Computed values

Calculations on PtAuAl₂ in P2₁/c with DFT-r2SCAN yield an atomic volume of 16.4 Å3/atom.
Calculations on MgCuAgI4 in I-4 with DFT-PBEsol yield an atomic volume of 33.3 Å3/atom.
Calculations on Ni₃B in I4̄ with r²SCAN+rVV10 yield an atomic volume of 9.0 Å3/atom. In experiments on Ni3B (Pnma), the volume is 9.48 Å³/atom (293 K, diffraction).
Calculations on TiTa₂Mo₆ in P3̄1m with DFT-r2SCAN yield an atomic volume of 16.1 Å3/atom.